Calculated properties

chalcopyrite CuInTe2, -2.25% uniaxial strain along [001]; LDA; calculated band gap: 0.0 eV; vs experimental value: unstrained CuInTe2 (chalcopyrite, I-42d): band gap 0.95 eV (298 K)
C24H18NPS [P-1, #2], at 2 GPa; LDA; calculated band gap: 2.5 eV
Mn2FeNi3 [P4/mmm]; r2SCAN; calculated band gap: 0.0 eV
Pd2Si [P-62m, #189], -3% biaxial strain in the (11-20) plane, other dimensions held; HISS; calculated band gap: 0.0 eV; vs experimental value: unstrained Pd2Si (P-62m): band gap 0 eV (a metal, no gap)
FeCo2Ge4 [C2/m], +1.6% biaxial strain in the (001) plane; PBEsol; calculated band gap: 0.0 eV
rosiaite (PbSb2O6), at 5 GPa; HSE06@PBE; calculated band gap: 3.1 eV; vs experimental value: PbSb2O6 (P-31m) at ambient pressure: band gap 3.54 eV (powder, UV-vis diffuse reflectance)
Au6InSb [Pmm2, #25], +1.5% uniaxial strain along [100]; r2SCAN; calculated band gap: 0.0 eV
InBi4Se7 [P-3m1, #164], -2% biaxial strain in the (0001) plane; HSE06+D3(BJ); calculated band gap: 0.0 eV
Mg6Si2NF [Fm-3m, #225], -0.8% biaxial strain in the (111) plane; HSE06; calculated band gap: 0.0 eV
MnCdAl2 [I4/mmm], on the lattice of MnGaAl2; PBEsol; calculated band gap: 0.0 eV
Ag7Bi3 [C2/m, #12]; HSE06; calculated band gap: 0.0 eV
Ti2TaAl3 [Cmmm, #65]; rSCAN; calculated band gap: 0.0 eV
SrCu2GeS4 [P3221, #154]; HSEsol; calculated band gap: 2.5 eV; vs experimental value: SrCu2GeS4 (trigonal): band gap 2.8 eV
MnSnGe [I4mm, #107], spins up-up-down-down; LDA; calculated band gap: 0.0 eV
Zr2Ti4GeAs2 [Amm2, #38]; BEEF-vdW; calculated band gap: 0.0 eV
MgLaLuO4 [Aem2, #39]; HSE06@PBE; calculated band gap: 5.8 eV